Formula & Theory & Result & lab value \\
\hline
hexagonal La$_{2}$O$_{2}$S & HSE06 & volume per atom 19.7 Å³ per atom & volume = 19.70 Å³/atom (diffraction) \\
kieserite-type FeSO$_{4}$·H$_{2}$O & MS2 & G$_{iso}$ 23.8 GPa; E (polycrystalline average) 61.5 GPa; Poisson coefficient ν in the isotropic approximation 0.290; elastic tensor component C$_{11}$ 126 GPa; elastic tensor component C$_{12}$ 59.3 GPa; elastic tensor component C$_{13}$ 33.6 GPa & - \\